DFT results

DFT-HSE06 predicts that In3As2Sb [Imm2] has a theoretical minimum vertical band gap of 0.157 eV. WC predicts that ordered Ga0.25Al0.75N [Pm, no. 6] has a theoretical minimum vertical band gap of 3.547 eV. Measurements on Ga0.25Al0.75N (alloy, wurtzite, P63mc) find a band gap of 5.25 eV (film, 300 K, deep-UV photoluminescence). MS-PBEl predicts that ScYNa2S4 [P-3m1, no. 164] has a theoretical minimum vertical band gap of 2.883 eV. DFT-HSE06 predicts that Ga4InP3Sb2 [R3m, no. 160] has a theoretical minimum vertical band gap of 0.174 eV. r²SCAN+D3(BJ)-ATM gives GaAl2Lu2N5 [R-3m, no. 166] (-3.6% uniaxial strain along [1-100], other dimensions held) a theoretical minimum vertical band gap of 1.995 eV. DFT-HSE06 gives BiSO [I4/mmm, no. 139] a theoretical minimum vertical band gap of 1.738 eV and a harmonic average of the effective mass of holes over crystal directions of 0.340 m_0. DSH predicts that Mo2AlInO8 [P-3m1, no. 164] has a theoretical minimum vertical band gap of 5.293 eV. TM gives Pb2MgSSe2 [Imm2] (-0.75% uniaxial strain along [100]) a theoretical minimum vertical band gap of 1.086 eV. DFT-HSE06 gives Al2GaInP4 [P-42m, no. 111] (+2.4% uniaxial strain along [001], other dimensions held) a theoretical minimum vertical band gap of 2.257 eV, a strain-induced change in total energy of 5.433 meV atom⁻¹ and an axial stress under uniaxial loading (tensile positive) of 2.988 GPa. DFT (LDA) gives orthorhombic magnesium silicon nitride [Pna2_1, no. 33] a theoretical minimum vertical band gap of 4.590 eV. Experiment gives MgSiN2 (Pna21) a smallest direct gap of 6.35 eV (film, optical transmittance). GLLB-SC predicts that boron nitride [F-43m, no. 216] (-0.5% uniaxial strain along [111]) has a theoretical minimum vertical band gap of 11.32 eV. In experiments on BN (hexagonal (layered), P63/mmc), the smallest direct gap is 6.42 eV (film, 300 K, photocurrent excitation spectroscopy). HSE06+D3(BJ) predicts that indium monoselenide [I4/mmm, no. 139] (remark: doubtful) has a theoretical minimum vertical band gap of 1.430 eV. When InSe (rhombohedral, R3m) is measured, the smallest direct gap is 1.35 eV. DFT-HSE06 predicts that Mo2SnS2Se4 [P3m1] has a theoretical minimum vertical band gap of 1.567 eV. DFT-HSE06 gives CdSiN2 [I-42d] (at 10 GPa) a theoretical minimum vertical band gap of 3.876 eV. GLLB-SC gives GaIn2N3 [P-3m1, no. 164] a theoretical minimum vertical band gap of 1.236 eV. GW (G₀W₀@HSE06) predicts that zinc-blende ZnSe (-3% uniaxial strain along [001]) has a theoretical minimum vertical band gap of 2.849 eV. When unstrained ZnSe (cubic, F-43m) is measured, the band gap is 2.8 eV. AK13 gives Ga3AlP2As2 [Pmm2] (at 1 GPa) a theoretical minimum vertical band gap of 2.339 eV. DD-RSH-CAM+SOC predicts that RbTlGe2Cl6 [R3] has a theoretical minimum vertical band gap of 3.462 eV. SG4 gives beta-platinum(IV) oxide [Pnnm, no. 58] (-4.5% uniaxial strain along [001], other dimensions held) a theoretical minimum vertical band gap of 1.087 eV. DFT-HSE06 gives ZnSnMg4O6 [C2/m, no. 12] a theoretical minimum vertical band gap of 2.037 eV. LC-ωPBE predicts that ordered GaP0.25As0.75 [P-43m, no. 215] has a theoretical minimum vertical band gap of 6.010 eV. When GaP0.25As0.75 (alloy, F-43m) is measured, the band gap is 1.72 eV (film, photoluminescence). DFT-HSE06 predicts that thortveitite-type scandium pyrogermanate (+1.5% biaxial strain in the (100) plane) has a theoretical minimum vertical band gap of 6.289 eV, a strain-induced change in total energy of 3.678 meV atom⁻¹ and a mean biaxial stress (tension positive) of 3.139 GPa. N12-SX predicts that AgScSe2 [R3m, no. 160] (+3% uniaxial strain along [0001]) has a theoretical minimum vertical band gap of 2.059 eV. DFT-PBEsol gives Al2Ga2P3Sb [R3m, no. 160] (remark: doubtful: the gap is so narrow that the bands may be crossed or inverted) a theoretical minimum vertical band gap of 0.037 eV.